[PBEsol] AlInCdO4 (R3m, No. 160), point defect Cl_O (site 2 of 4), doped with 6.25% chlorine, biaxially strained by +1.5% in the ordered crystal's own (0001) plane: calculated largest energy gap near the Fermi level = 0.556 eV, calculated energy gap between occupied and unoccupied states = 0.000 eV
[PBEsol] NiPtSi2 (Pmc2_1, No. 26), (010) surface, t_film = 11.6 Å: mean density of states in a window of roughly ±0.2 eV centred on EF = 0.489 states/eV per atom
[PBEsol] AlMoB MAB phase, (001) surface, t_film = 10.8 Å: mean nearest-neighbor separation = 2.142 Å, slab thickness between the outermost nuclei = 9.543 Å, shortest interatomic distance d_min = 1.747 Å
[PBEsol] Cu2K2Cl3Br3 (Cm, No. 8): average volume per atom = 24.8 Å³ per atom
[LDA] β-Si3N4, (0001) surface, t_film = 7.3 Å: calculated smallest direct gap = 1.814 eV [measured: bulk Si3N4 (Fd-3m): band gap 5.05 eV]
[LAK] In3PAsSb (Imm2, No. 44) (remark: doubtful: it includes the strain energy of another functional's geometry): heat of formation = -0.37 eV/atom
[LDA+U] H2CrO2 (Cmc21) (remark: not the ground state): largest single-site spin moment (m_max) = 3.737 μB
[r2SCAN] Ni4Pd3Ge4Si (Fmm2, No. 42), point defect Zn_Pd (site 1 of 2), 1/6 substitution: ΔE_sub = 0.78 eV
[PBEsol] BiSbTe3, sheet: lattice constant a = 4.289 Å, lattice parameter b = 7.434 Å, mean nearest-neighbor separation = 3.035 Å, distance between the outermost atomic planes = 7.420 Å, mean bond length at the Bi site for 6-fold coordination = 3.128 Å
[PBE] BiSnCuAu (P3m1, No. 156): second-order elastic constant C33 = 119.4 GPa, second-order elastic constant C44 = 23.23 GPa
[PBE+D3] ZnO, (10-10) surface, t_film = 8.5 Å: CBM depth below vacuum = 4.79 eV [measured: electron affinity 4.6 eV (single crystal, (10-10) face, sputtered and annealed, extrapolated to time zero after annealing, ARUPS)]
[PBEsol] rocksalt ZrN, (110) surface, t_film = 8.1 Å: mean nearest-neighbor separation = 2.177 Å, slab thickness between the outermost nuclei = 6.269 Å, shortest interatomic distance d_min = 2.147 Å